crystal & symmetry & case & functional & remark & result & measured \\
\hline
(010)-oriented Ta$_{2}$NbWMo$_{2}$ surface & Cmm2 & thickness t = 4.6 Å & DFT-PBEsol & - & surface energy 2.9 J/m2 & - \\
KSnO$_{3}$ & P4mm & - & rSCAN & doubtful & density of states within about 0.4 eV of the Fermi level 0.737 states/eV per atom & - \\
orthorhombic ZnSiN2 & Pna21 & - & MACE-MPA-0+D3(BJ) (machine-learned potential) & - & volume 10 Å³/atom & - \\
3R-MoS2 & R3m & sheet, 3 layers & LAK & - & calculated band gap 1.1 eV & - \\
ordered In$_{0.6}$Al$_{0.4}$P$_{0.8}$Sb$_{0.2}$ & Cm & - & DFT-PBEsol & - & electron effective mass 0.09 m_e & - \\
monoclinic NiP2 & C2/c & (001) surface, 12.1 Å film & DFT-PBEsol & - & surface energy 1.8 J/m2 & - \\
(110)-oriented IrCo$_{2}$Ni surface & Pmmm & thickness t = 6.3 Å & PW91 & not the ground state & surface energy 2.3 J/m2 & - \\
FeSi-type osmium monosilicide & P2$_{1}$3 & neutral Si vacancy (VSi), 32-atom simulation cell, Si-rich chemical potentials & DFT-PBEsol & - & formation energy 2.8 eV & - \\
(010)-oriented WCrGe$_{2}$Si$_{2}$ surface & Amm2 & thickness t = 6.9 Å & DFT-PBE & doubtful & mean distance to the nearest neighbour 2.513 Å; distance between the film's outermost nuclei 5.064 Å; shortest distance between two atoms 2.415 Å & - \\
(110)-oriented rock-salt calcium selenide surface & - & thickness t = 10.4 Å & PBE0@PBE & - & electron affinity 1.7 eV & CaSe (Fm-3m): electron affinity = 2.32 eV (temperature dependence of conductivity and thermionic emission) \\
(001)-oriented scheelite strontium tungstate surface & - & thickness t = 5.9 Å & DFT-PBEsol & - & surface energy 0.4 J/m2 & - \\
WMo$_{5}$ & P2/m & - & DFT-PBE & - & density of states within about 0.4 eV of the Fermi level 0.612 states/eV per atom & - \\